Calculations on Nd2Zn4Sb2As3 [R-3m] with r2SCAN yield a volume of 25 Å3/atom.

Calculations on V3O2N2H [P-6m2] with PBE yield a volume of 8 Å3/atom.

Calculations on PdGa2S4 [P42/mnm] with r2SCAN+rVV10 yield a volume of 22 Å3/atom.

With r2SCAN, we obtain for Cu1 Ga1 Ge1 Ni2 [Pnma] (spin-unpolarized) a volume of 13 Å3/atom.

When Ba2 La1 Nb1 O6 (C2/m) is measured, the volume is 15.61 Å³/atom (300 K, diffraction). With HSE06, we obtain for Ba2 La1 Nb1 O6 [P2_1/c] a volume of 16 Å3/atom.

Calculations on Cl3 In1 Ni1 [P4/mbm] with r2SCAN+U+rVV10 yield a volume of 22 Å3/atom.

Calculations on K1 S4 V2 [P2/m] with r2SCAN+rVV10 yield a volume of 22 Å3/atom.

Calculations on Co1 I2 [Pmc2_1] with r2SCAN+rVV10 yield a volume of 35 Å3/atom.

Calculations on Bi1 Cl2 Lu1 O2 [Amm2] with r2SCAN+rVV10 yield a volume of 20 Å3/atom.

With HSEsol, we obtain for Au2 Ba1 S4 Sn1 [C222_1] a volume of 25 Å3/atom.

When Li2FeSiO4 (Pmn21) is measured, the volume is 10.44 Å³/atom (diffraction). With r2SCAN+U, we obtain for Li2FeSiO4 [I212121] a volume of 11 Å3/atom.

With r2SCAN+U, we obtain for Ba2 Mn1 O6 U1 [Fm-3m] a volume of 15 Å3/atom.

Calculations on Ag2 K1 O4 P1 [I-42m] with r2SCAN+rVV10 yield a volume of 14 Å3/atom.

With r2SCAN+rVV10, we obtain for Cu1 H4 O4 Zn1 [P1] a volume of 8 Å3/atom.

Calculations on Cl24 K10 Pd5 [P4/mmm] with HSEsol yield a volume of 28 Å3/atom.

Calculations on P2 S6 V1 [Fdd2] with r2SCAN+rVV10 yield a volume of 20 Å3/atom.